Calculated properties

* Mg3ZnO4 [Cmmm], -1.2% biaxial strain in the (001) plane: PBE static dielectric constant 13.7
* Co2SiO4 [Fd-3m], +1.6% biaxial strain in the (110) plane: r2SCAN N(E) within ~0.4 eV of E_F 0.553 states/eV per atom, electron spin polarization in an energy window around E_F -99.94 %, maximum atom-resolved spin moment 2.691 μ_B [experimental value: unstrained Co2SiO4 (Pnma): ordered moment = 3.87 μB (single crystal, for Co, Co1 site (4a), neutron diffraction)]
* GaAlN2 [P3m1], P3m1 order with 17% unlike pairs: SCAN (remark: doubtful: it includes the strain energy of another functional's geometry) formation enthalpy -1.09 eV per atom
* LaYO3 [P-3m1], +1% biaxial strain in the (10-10) plane: r2SCAN V/N 15.1 A^3/atom
* MoO3 [Ama2]: LDA+U theoretical bandgap energy 2.03 eV [experimental value: MoO3 (Pnma): band gap = 2.9 eV (crystalline)]
* cubic perovskite CsCdF3 [Pm-3m], +3.6% uniaxial strain along [001]: r2SCAN (remark: doubtful) harmonic mean of the directional hole effective masses 1.046 mₑ
* WMoSe4 [P-6m2], +2% biaxial strain in the (0001) plane: GLLB-SC electron band mass 0.68 mₑ
* RuFeCd2O6 [Cmcm]: PBE+U formation enthalpy -1.27 eV per atom
* HfGe4SiN8 [R3m]: PBEsol mass density 7.041 g/cm³, average distance from each atom to its closest neighbor 1.931 angstrom, lattice parameter a 5.894 angstrom, c 14.32 angstrom, mean distance between the hafnium site and the 4 closest atoms 2.002 angstrom
* B2NP [P3m1]: r2SCAN θ_D^el 1255 K
* ZnGeN2 [P3m1]: LDA V/N 11.2 A^3/atom [experimental value: ZnGeN2 (Pna21): volume = 11.40 Å³/atom (diffraction)]
* delafossite CuInO2, +2.25% biaxial strain in the (11-20) plane: PET-OMAD-S (machine-learned potential) V/N 14.0 A^3/atom [experimental value: unstrained CuInO2 (R-3m): volume = 13.60 Å³/atom (diffraction)]